HSE predicts that tetragonal Sr₄ZnO₅ (space group I4, #79) has a computed band gap of 4.1 eV.
HISS predicts that cubic GeO₂ (space group Fm3̄m, #225) has a computed band gap of 2.2 eV. Measurements on GeO2 (rutile, P42/mnm) find a band gap of 4.68 eV (10 K, optical absorption).
mBEEF gives orthorhombic Sr₂GaSi₃ (space group Pmm2, #25) a computed band gap of 0.0 eV.
HSE gives orthorhombic BaSr₃Co₂Pd₂N₂ (space group Fmmm, #69) (-0.5% isotropic strain within the (010) plane) a computed band gap of 0.0 eV.
AM05 gives rhombohedral Ga₃Al₂P₃Sb₂ (space group R3m, #160) a computed band gap of 0.0 eV.
SCAN+rVV10 predicts that tetragonal Ru₂Rh₄In₅Ga (space group I4mm, #107) (uniaxial strain ∥ [110]: +3%) has a computed band gap of 0.0 eV.
HSE predicts that orthorhombic Ca₂CuO₃ (space group Immm, #71) (uniaxial strain ∥ [001]: +1.5%) has a computed band gap of 0.0 eV. In experiments on unstrained Ca2CuO3 (Immm), the band gap is 1.7 eV (electron spectroscopy).
r2SCAN+D4+SOC predicts that orthorhombic Cd₂ZnSeTe₂ (space group Imm2, #44) has a computed band gap of 0.9 eV.
r2SCAN0 predicts that trigonal In₂AlN₃ (space group P3̄m1, #164) (-2.4% isotropic strain within the (0001) plane) has a computed band gap of 3.5 eV.
GGA-PBEsol gives tetragonal Ba₂IrAgN (space group P4/mmm, #123) a computed band gap of 0.0 eV.
DFT-LDA predicts that tetragonal LaFe₂C₂ (space group I4/mmm, #139) (+1.5% isotropic strain within the (001) plane) has a computed band gap of 0.0 eV.
MGGAC gives zinc-blende ZnSe (space group F-43m) a computed band gap of 2.7 eV. In the lab, ZnSe (F-43m) shows a band gap of 2.67 eV (zincblende).
HSE predicts that tetragonal Sr₂MnSeO₆ (space group I4/m, #87) (remark: not the ground state) has a computed band gap of 0.0 eV.
HSE predicts that monoclinic Y₅N (space group C2/m, #12) has a computed band gap of 0.0 eV.
GW (G0W0 from PBE) gives Al3BP4 (space group Pmm2) a computed band gap of 1.8 eV.
HSE12s predicts that orthorhombic Li₃ClI₂ (space group Imm2, #44) (under biaxial strain of +1.5% in the (001) plane, other dimensions fixed) has a computed band gap of 5.2 eV.